Relaxed structures from a DFT study of interstitial Cl in Te (P3121)

They can include metastable forms and reference structures, such as a clean host or a free molecule. Learned potentials proposed many of the starting structures, and made any amorphous part.

A periodic cell (ClTe54, charge -1), relaxed in r2SCAN+rVV10 with forces of up to 0.15 eV/Å left:
55
Lattice="-13.4167 0 0 -6.7084 -11.6192 0 -6.7084 3.8731 11.8911" pbc="T T T"
Te -14.186 -9.113 0.012
Te -9.628 -8.743 0.046
Te -11.963 -5.265 0.002
Te -11.52 -0.326 1.364
Te -9.944 -4.019 1.946
Te -5.494 -3.859 1.941
Te -7.648 -0.119 1.92
Te -12.329 -7.789 1.976
Te -16.568 -7.65 1.965
Te -14.445 -3.828 1.993
Te -3.344 0.095 2.035
Te -7.992 -7.634 2.084
Cl -19.338 -10.276 3.05
Te -11.66 -2.705 3.822
Te -18.355 -6.607 3.903
Te -9.785 -6.395 3.878
Te -16.237 -2.76 3.925
Te -7.269 -2.806 3.873
Te -9.297 1.018 3.904
Te -5.211 1.086 3.937
Te -14.002 -6.682 3.975
Te -21.445 -10.035 4.602
Te -7.497 -5.089 5.899
Te -11.784 -4.721 5.923
Te -9.429 -1.052 5.929
Te -14.028 -8.813 6.003
Te -18.283 -8.701 5.958
Te -16.228 -4.907 5.957
Te -18.619 -1.276 5.953
Te -14.074 -0.894 5.964
Te -10.076 -8.868 6.095
Te -12.15 0.069 7.824
Te -21.425 -7.771 7.871
Te -16.627 -7.621 7.946
Te -19.072 -3.961 7.877
Te -14.459 -3.815 7.94
Te -9.882 -3.741 7.911
Te -16.803 -0.181 7.915
Te -12.271 -7.622 8.043
Te -7.663 0.068 7.958
Te -18.519 -6.614 9.824
Te -11.65 -2.686 9.839
Te -13.924 1.06 9.785
Te -9.466 1.143 9.849
Te -22.991 -6.617 9.899
Te -20.738 -2.874 9.883
Te -16.297 -2.789 9.855
Te -18.488 0.902 9.903
Te -14.002 -6.581 9.965
Te -16.153 2.231 11.824
Te -25.068 -4.791 11.858
Te -13.976 -1.056 11.865
Te -22.902 -1.024 11.886
Te -20.548 2.836 11.883
Te -11.686 2.868 11.881
